Simulation summary

Formula & Space group & Case & Theory & Remark & Volume [Å³/atom] & experimental value \\
\hline
BaPI & Cc, No. 9 & under biaxial strain of +2.4% in the (010) plane & PW91 & - & 37.7 & - \\
AlIn₅As₆ & Cm, No. 8 & uniaxial strain ε = -2% along [010] & DFT (PBEsol) & - & 26.9 & - \\
NbMoNi6 & P-6m2 & - & DFT-LDA & - & 11.4 & - \\
rhombohedral barium titanate & - & - & rigid-ion Morse (force field) & doubtful & 12.8 & volume 12.84 Å³/atom (diffraction) \\
hcp yttrium & P6₃/mmc, No. 194 & - & DFT (r2SCAN) & - & 33.5 & volume 33.79 Å³/atom (diffraction) \\
TaP₄ & P4/mmm, No. 123 & - & MACE-MPA-0 (machine-learned potential) & - & 16.8 & - \\
PtIrSi2 & Pmn21 & +2% biaxial strain in the (001) plane & DFT (PBE) & - & 15.3 & - \\
ordered CdTe₀.₅Se₀.₅ & Cm, No. 8 & uniaxial strain ε = -1.5% along [010] & DFT (PBE) & - & 32.5 & - \\
HfNbGe₂Si₂ & C2, No. 5 & - & DFT (PBE) & - & 16.3 & - \\
MnPb & P2₁3, No. 198 & - & PET-OMat-S (machine-learned potential) & - & 21.4 & - \\
CuAuO₂ & R-3m, No. 166 & at 6 GPa & DFT (PBE) & - & 11.7 & - \\
Ca3SiSe & Imma & - & DFT (PBEsol) & - & 29.9 & - \\
KNi2PBr & I4mm & at 3 GPa & DFT (PBE) & - & 19.2 & - \\
NbFeB & P-62m, No. 189 & - & DFT-LDA & - & 10.5 & volume 11.22 Å³/atom (diffraction) \\
Lu₂GeSiO₇ & Pm, No. 6 & - & SevenNet-0 (machine-learned potential) & - & 12.9 & - \\
SnGe & P3m1 & - & PET-OMAD-S (machine-learned potential) & - & 28.6 & - \\